Simulation summary

Task: estimate the DFT-r2SCAN result for ordered CdSe0.75S0.25 (#31).
Answer: r2SCAN λ_ep at a hole doping of 0.1 h⁺/atom 0.19, logarithmic average phonon frequency ω_log at 0.1 holes per atom in r2SCAN 6.7 meV, r2SCAN-based critical temperature for superconductivity in anisotropic theory under p-type doping of 0.1 holes per atom 0.0 K and r2SCAN superconducting transition temperature at a doping of 0.1 holes per atom 0.0 K

Task: estimate the derived from Eliashberg theory (on r2SCAN's linear response, with PBEsol's spin-orbit correction) result for GaLa5Te4 (#87).
Answer: B_c(0 K) 0 mT

Q: What does r2SCANh give for Y3Ga5O12 (Ia-3d)?
A: The computed bandgap energy is 5.22 eV.
Experiment gives it an optical gap of 5.5 eV (295 K, absorption onset).

Q: What does DFT-HSE06 give for Cl6CrKRb2 (#225)?
A: The ΔE_f is -1.85 eV/atom.

Task: estimate the DFT-HSE06 result for BiO5Ru (#1).
Answer: computed minimum direct energy gap 1.28 eV

Q: What does r2SCAN+U give for Mn3Ni2O8 (#31)?
A: The bulk elastic modulus is 170 GPa.

Q: What does DFT-r2SCAN give for Sr2Pt4In3 (Cmce)?
A: The average volume per atom is 21.6 Å³ per atom.

Task: estimate the DFT-r2SCAN result for a (01-13) slab of As4Ba3Pt2Zn2 (#164).
Answer: specific surface energy 0.52 J/m2

Task: estimate the HSE06, intrinsic part, bands filled at 300 K result for As2Hg (#164).
Answer: HSE06 SHC -6 ħ/e S/cm and σ_SH (HSE06, spin ∥ spin current) 1 ħ/e S/cm

Q: What does DFT-r2SCAN give for Ag3BiTe3 (#148)?
A: The magnetization M is 0.00 Bohr magnetons per atom.

Q: What does r2SCANh give for As3Ca2Ge2P (#5)?
A: The computed minimum direct energy gap is 1.98 eV, the computed E_gap with SO coupling is 1.29 eV, the volumetric mass density is 4.01 g/cm³ and the formation energy with respect to competing phases is 109 meV atom⁻¹.

Task: estimate the DFT-r2SCAN result for a (10-10) slab of monocalcium aluminate (#182).
Answer: specific surface energy 0.74 J/m2

Q: What does DFT-HSE06 give for chalcopyrite copper aluminium diselenide (#122)?
A: The computed bandgap energy is 2.33 eV.
When it is measured, the band gap is 2.67 eV (chalcopyrite).

Task: estimate the r2SCAN+rVV10 result for the (100) surface of Rb2GeP2 (Ibam).
Answer: specific surface energy 0.34 J/m2

Task: estimate the Boltzmann equation in r2SCAN+rVV10, with Mg's mass set to 40 result for Al2Mg3Se6 (#166) (temperature: 300, mass of: Mg, mass: 40.0).
Answer: orientation-averaged phonon thermal conductivity at room temperature from the Boltzmann transport equation using r²SCAN and a modified mass for one element 4.26 W/(m·K), κ_lat (avg., isotopically pure, 300 K, r2SCAN-BTE, mass of one element modified) 4.39 W/(m·K), average phonon linewidth-to-frequency ratio at room temperature from the r2SCAN Boltzmann transport equation with the mass of one element modified 1.68 %, relative coherence contribution to the lattice thermal conductivity at room temperature (BTE, r2SCAN, one element's mass changed) 4.39 %, relative weight of four-phonon processes in the scattering of heat-conducting phonons at room temperature after changing the mass of one atomic species (r2SCAN Boltzmann transport) 8.7 % and mean free path Λ_50 at which the normalized cumulative κ_lat reaches 0.5 (r²SCAN BTE, one element's mass modified, T = 300 K) 19.0 nm

Q: What does DFT-HSE06 give for luzonite-type In0.25Ga0.75N?
A: The magnetization M is 0.00 Bohr magnetons per atom.